Within HSE06@PBE, S_Se in trigonal selenium in P3₂21 (site fraction 1/27) is found to have a theoretical largest eigenvalue gap in the neighborhood of the Fermi level of 1.054 eV and a theoretical occupied-unoccupied gap of 1.054 eV. Measurements on undoped Se (grey (trigonal), P3121) find a band gap of 1.8 eV. Within EAM (force field), the (110) surface of B2 CoAl in Pm-3m (6.0 Å film) is found to have a surface formation energy of 2.83 J m-2. A neutral N vacancy (next to 4 Hf and 2 Zr) in Hf3ZrN4 in I4/mmm (32-atom cell) was studied in LDA, where its N(E) within ~0.4 eV of EF equals 0.323 states/eV per atom. A neutral Ta vacancy in HfTa2C3 in P-3m1 (24-atom cell, from the pure elements) was studied in PBEsol, where its E_form equals 5.93 eV. Neutral V_Si (site 3 of 8) in HfTi₂TaSi₈ in Pm (24-atom simulation cell, with respect to the elemental phases) was studied in SevenNet-0 (machine-learned potential), where its E_form equals 1.11 eV. Within PBE, the (001) surface of rock-salt ZnO in Fm-3m (6.5 Å film) is found to have a theoretical band gap Eg of 0.64 eV. Measurements on bulk ZnO (hexagonal, P63mc) find a band gap of 3.35 eV. theta-TaN in P-6m2 was studied in PBEsol, where its volume equals 10.7 A^3/atom. Experiment gives TaN (P-6m2) a volume of 10.78 Å³/atom (diffraction). Within PBEsol, the (001) PbWS₄ surface in I4₁/a (11.6 Å slab) is found to have an EA of 5.21 eV. The (010) surface of TiMo3N2 in Imm2 (8.4 Å film) was studied in r²SCAN, where its work function equals 3.86 eV. Within LDA, Si_B in a sheet of AlBN₂ (site fraction 1/8) is found to have a unit cell dimension a of 2.792 Å, a b of 4.971 Å, a thickness t measured between outermost atomic centres of 0.000 Å, a doped-site bond distance d_avg, averaged over the 3 nearest neighbours of 1.737 Å and a relative change in area per atom of 2.144 %. Within PBE, ordered Ta₀.₇₅Nb₀.₂₅P in C2 is found to have a volume of 15.9 A^3/atom. Within HSE06, InGaP2 in P3m1 is found to have a theoretical band gap Eg of 1.30 eV. Experimentally, InGaP2 (phase not stated) has a band gap of 1.83 eV (p-type layer in tandem cell). Hf_In (site 1 of 2) in zinc indium selenide (ZnIn₂Se₄) in I4̄ (biaxial ε∥ = -1% on (001), 10% Hf) was studied in PBE, where its unit cell dimension a equals 5.751 Å, its c lattice constant equals 12.01 Å, its doped-site bond distance d_avg, averaged over the 4 nearest neighbours equals 2.549 Å and its relative change in volume per atom equals 1.113 %. MgCdZn6O8 in Cm was studied in PBEsol, where its directionally averaged hole effective mass (harmonic mean) equals 0.458 m0 and its energy of mixing ΔE_mix (reference states: MgZn₃O₄ and CdZn₃O₄, both in space group Pm) equals 2.381 meV/atom. Within PBE, the (112̄0) ordered In₀.₄Ga₀.₄Al₀.₂As surface in R3m (4.2 Å slab) is found to have a VBM depth below vacuum of 5.28 eV. The (100) surface plane of barium disulfide (BaS₂) in Cmmm (6.5 Å slab) was studied in PBE, where its work function equals 3.58 eV. Within r²SCAN, TiVZn₆ in P4/mmm is found to have a volume of 14.0 A^3/atom. ordered AlTe₀.₂₅S₀.₂₅Se₀.₅ in P3m1 was studied in r2SCAN+D4, where its directionally averaged hole effective mass (harmonic mean) equals 0.322 m0, its Hill-averaged shear modulus GH equals 17.50 GPa, its Young's modulus (Voigt–Reuss–Hill average) equals 43.55 GPa, its frequency of the highest optical mode at Γ in the computed cell equals 463.3 cm⁻¹ and its energy of mixing ΔE_mix (reference states: Al₂TeSe and Al₂SSe, both in space group P6̄m2) equals 23.62 meV/atom. Sc₂TiSiO₇ in Cm was studied in revTPSS (remark: doubtful: it includes the strain energy of another functional's geometry), where its enthalpy of formation equals -3.22 eV per atom. Neutral Teᵢ in ordered GaTe₀.₂₅Se₀.₂₅S₀.₅ in P3m1 (32-atom simulation cell, with respect to the elemental phases) was studied in LDA (remark: doubtful: it includes the strain energy of another functional's geometry), where its E_form equals 1.72 eV. the (112̄0) VSiC₂ surface in P3m1 (7.8 Å slab) was studied in PBE, where its EA equals 4.36 eV. Within HSE06, Zr4CrN5 in Immm is found to have a total magnetic moment per atom of 0.31 Bohr magnetons per atom. Ge₂Si in C2/m was studied in PBEsol, where its enthalpy of formation equals 0.01 eV per atom. Within PBE+D3(BJ), P_S (site 1 of 3) in ordered HfS₁.₅Se₀.₅ in P3m1 (site fraction 1/12) (remark: doubtful) is found to have a net spin magnetic moment per cell of 0.212 μB and a largest local spin magnetic moment μ_spin of 0.025 μB.